Simulation summary

| Compound | Space group | Case | Theory | Result | measured |
|---|---|---|---|---|---|
| NaCl-type AgCl | - | - | DFT (PBEsol) | unit-cell parameter a 5.444 Å; calculated density 5.899 g/cm3; avg. NN distance rNN 2.722 Å; average distance between Ag and its 6 nearest neighbours 2.722 Å | a = 5.514 Å (single crystal), density = 5.5 g/cm³ (cerargyrite, specific gravity, rounded) |
| hexagonal La2O3 | P-3m1 | - | DFT (PBEsol) | unit-cell parameter a 3.910 Å; lattice parameter c 6.045 Å; calculated density 6.760 g/cm3; avg. NN distance rNN 2.421 Å; shortest La nearest-neighbour distance 2.351 Å; d_max from La to its first coordination shell 2.701 Å | a = 3.937, c = 6.13 Å (hexagonal), density = 6.51 g/cm³ (hexagonal, X-ray) |
| tetragonal BaO2 | - | - | DFT (PBEsol) | unit-cell parameter a 3.773 Å; calculated density 5.849 g/cm3; avg. NN distance rNN 1.864 Å | a = 3.816, c = 6.851 Å (C11, tetragonal), density = 5.43 g/cm³ (tetragonal) |
| GeO4Si | I-4, No. 82 | - | DFT (PBEsol) | unit-cell parameter a 4.992 Å; lattice parameter c 7.449 Å; calculated density 2.947 g/cm3; avg. NN distance rNN 1.649 Å | - |
| CsNaS | P4/nmm | - | DFT (PBEsol) | unit-cell parameter a 4.744 Å; lattice parameter c 7.812 Å; calculated density 3.551 g/cm3; avg. NN distance rNN 3.060 Å; shortest Na nearest-neighbour distance 2.825 Å; d_max from Na to its first coordination shell 2.825 Å | a = 4.821, c = 7.856 Å (diffraction) |
| AlCV2 MAX phase | - | at 12 GPa | DFT (PBEsol) | unit-cell parameter a 2.823 Å; lattice parameter c 12.79 Å; calculated density 5.301 g/cm3; avg. NN distance rNN 2.141 Å; shortest V nearest-neighbour distance 1.973 Å; d_max from V to its first coordination shell 1.973 Å | AlCV2 (MAX phase, P63/mmc) at ambient pressure: a = 2.91, c = 13.19 Å, density = 4.87 g/cm³ (single crystal, theoretical density from lattice constants) |
| B2 CoAl | Pm-3m | - | DFT (PBEsol) | unit-cell parameter a 2.823 Å; calculated density 6.344 g/cm3; avg. NN distance rNN 2.444 Å | a = 2.86 Å, density = 6.04 g/cm³ (cubic, theoretical density) |
| AsB2N | P-4m2, No. 115 | - | r2SCAN meta-GGA | unit-cell parameter a 2.991 Å; lattice parameter c 4.279 Å; calculated density 4.795 g/cm3; avg. NN distance rNN 1.783 Å; shortest N nearest-neighbour distance 1.719 Å; d_max from N to its first coordination shell 1.719 Å | - |
| Zn2SSe | P3m1 | -0.5% biaxial strain in the (0001) plane | DFT (PBEsol) | unit-cell parameter a 3.855 Å; lattice parameter c 6.391 Å; calculated density 4.881 g/cm3; avg. NN distance rNN 2.344 Å; shortest Se nearest-neighbour distance 2.403 Å; d_max from Se to its first coordination shell 2.441 Å | - |
| AlBAs2 | R3m | - | DFT (PBEsol) | unit-cell parameter a 3.677 Å; lattice parameter c 18.62 Å; calculated density 4.287 g/cm3; avg. NN distance rNN 2.179 Å; shortest B nearest-neighbour distance 2.071 Å; d_max from B to its first coordination shell 2.219 Å | - |
| AlB2-type B2Y | - | under uniaxial strain of -1% in the [11-20] direction | DFT (PBEsol) | unit-cell parameter a 3.267 Å; lattice parameter c 3.832 Å; calculated density 5.210 g/cm3; avg. NN distance rNN 2.143 Å; shortest B nearest-neighbour distance 1.873 Å; d_max from B to its first coordination shell 1.896 Å | unstrained B2Y (AlB2 type, P6/mmm): a = 3.304, c = 3.846 Å, density = 5.05 g/cm³ (calculated from the unit cell) |
| B20 CoSi | P213 | - | DFT (PBEsol) | unit-cell parameter a 4.386 Å; calculated density 6.849 g/cm3; avg. NN distance rNN 2.298 Å | a = 4.444 Å (B20), density = 6.65 g/cm³ (cubic) |
| zinc-blende GaP | F-43m | at 0.5 GPa | DFT (PBEsol) | unit-cell parameter a 5.429 Å; calculated density 4.180 g/cm3; avg. NN distance rNN 2.351 Å; shortest Ga nearest-neighbour distance 2.351 Å; d_max from Ga to its first coordination shell 2.351 Å; (V − V0)/V0 -0.569 % | GaP (F-43m) at ambient pressure: a = 5.45 Å (300 K); GaP (zincblende, F-43m) at ambient pressure: density = 4138 kg/m³ (298 K) |
| gamma-CMo | - | at 10 GPa | DFT (PBEsol) | unit-cell parameter a 2.864 Å; lattice parameter c 2.787 Å; calculated density 9.056 g/cm3; avg. NN distance rNN 2.162 Å; shortest C nearest-neighbour distance 2.162 Å; d_max from C to its first coordination shell 2.162 Å | CMo (γ, P-6m2) at ambient pressure: a = 2.898, c = 2.809 Å (x-ray diffraction); CMo (γ, hexagonal, P-6m2) at ambient pressure: density = 8.7 g/cm³ |
| Zr3NbN4 | Pm-3m | - | r2SCAN meta-GGA | unit-cell parameter a 4.543 Å; calculated density 7.487 g/cm3; avg. NN distance rNN 2.271 Å | - |
| rock-salt CsF | - | - | DFT (PBEsol) | unit-cell parameter a 5.944 Å; calculated density 4.804 g/cm3; avg. NN distance rNN 2.972 Å | a = 6.02 Å (NaCl structure, 293 K), density = 4.64 g/cm³ (single crystal) |
| B1 ClNa | - | - | DFT (PBEsol) | unit-cell parameter a 5.604 Å; calculated density 2.206 g/cm3; avg. NN distance rNN 2.802 Å; average distance between Na and its 6 nearest neighbours 2.802 Å | a = 5.64 Å, density = 2.17 g/cm³ (rock salt) |
| B2 CoGa | Pm-3m | - | DFT (PBEsol) | unit-cell parameter a 2.840 Å; calculated density 9.328 g/cm3; avg. NN distance rNN 2.459 Å | a = 2.88 Å (CsCl type) |
| C3Hf2Ti | P-3m1, No. 164 | - | DFT (PBEsol) | unit-cell parameter a 3.194 Å; lattice parameter c 7.786 Å; calculated density 10.64 g/cm3; avg. NN distance rNN 2.243 Å | - |
| C2MoV | P-3m1, No. 164 | - | DFT (PBEsol) | unit-cell parameter a 2.868 Å; lattice parameter c 5.451 Å; calculated density 7.308 g/cm3; avg. NN distance rNN 2.125 Å | - |
| K | Im-3m | at 4 GPa | DFT (PBEsol) | unit-cell parameter a 4.474 Å; calculated density 1.450 g/cm3; avg. NN distance rNN 3.875 Å; shortest K nearest-neighbour distance 3.875 Å; d_max from K to its first coordination shell 3.875 Å; (V − V0)/V0 -36.65 % | K (Im-3m) at ambient pressure: density = 860 kg/m³ (at STP); K (cI2, Im-3m) at ambient pressure: a = 5.321 Å (298 K) |
| CuY | Pm-3m, No. 221 | - | DFT (PBEsol) | unit-cell parameter a 3.424 Å; calculated density 6.309 g/cm3; avg. NN distance rNN 2.965 Å | a = 3.477 Å (CsCl type) |
| GaBP2 | P3m1 | at 6 GPa | DFT (PBEsol) | unit-cell parameter a 3.425 Å; lattice parameter c 5.833 Å; calculated density 3.993 g/cm3; avg. NN distance rNN 2.045 Å; shortest Ga nearest-neighbour distance 2.218 Å; d_max from Ga to its first coordination shell 2.292 Å | - |
| BaCO3 | R3m | +1.5% uniaxial strain along [0001] | r2SCAN meta-GGA | unit-cell parameter a 5.350 Å; calculated density 4.357 g/cm3; avg. NN distance rNN 1.583 Å; shortest O nearest-neighbour distance 1.294 Å; d_max from O to its first coordination shell 1.294 Å | unstrained BaCO3 (Pnma): density = 4.3 g/cm³ (288 K) |